{"formula": "COSe", "sg": "R3m", "xc": "DSH", "theoretical band gap [eV]": 7.51}
{"formula": "Be4CsAs3", "sg": "P4/mmm, No. 123", "xc": "PET-OMAD-S (machine-learned potential)", "volume [Å³/atom]": 18.1}
{"formula": "Ni2CuAl", "sg": "Pmmn", "xc": "DFT (r2SCAN)", "energy of formation [eV/atom]": -0.38, "observed": "Ni2CuAl (alloy, Pm-3m): formation enthalpy -0.4032 eV/atom (high-temperature direct reaction calorimetry)"}
{"formula": "NiCo3Pt", "sg": "R3m, No. 160", "case": "-1.5% uniaxial strain along [010]", "xc": "DFT (r2SCAN)", "density of states within about 0.2 eV of the Fermi level [states/eV per atom]": 0.943, "spin polarisation near the Fermi level [%]": -71.11, "largest spin moment on one atom [μB]": 1.953}
{"formula": "Sr3PbH2", "sg": "Cmcm", "xc": "HISS", "remark": "without LO-TO splitting", "top optical phonon [cm-1]": 1026}
{"formula": "CrSiO3", "sg": "Pmma, No. 51", "case": "on the lattice of ZnSiO3", "xc": "r2SCAN+rVV10", "hole mass (harmonic mean over directions) [m_e]": 2.134, "largest spin moment on one atom [μB]": 3.688}
{"formula": "Fe7Co", "sg": "Fm-3m, No. 225", "xc": "rVV10", "remark": "doubtful", "energy of formation [eV/atom]": 0.12}
{"formula": "Ga3B3P2Sb4", "sg": "Cm, No. 8", "xc": "WC", "remark": "doubtful: it includes the strain energy of another functional's geometry", "energy of formation [eV/atom]": 0.07}
{"formula": "IrKS2", "sg": "P-3m1, No. 164", "xc": "SevenNet-0 (machine-learned potential)", "volume [Å³/atom]": 21.2}
{"formula": "Ni3PdCo", "sg": "Imm2, No. 44", "xc": "DFT-PBEsol", "longest distance from Co to its first shell of neighbours [Å]": 2.761}
{"formula": "TaHfO4", "sg": "P4/nmm, No. 129", "xc": "SevenNet-0 (machine-learned potential)", "remark": "without LO-TO splitting", "top optical phonon [cm-1]": 602}
{"formula": "RhCu3Y2B4C2", "sg": "C222, No. 21", "xc": "DFT-PBEsol", "density of states within about 0.4 eV of the Fermi level [states/eV per atom]": 0.376}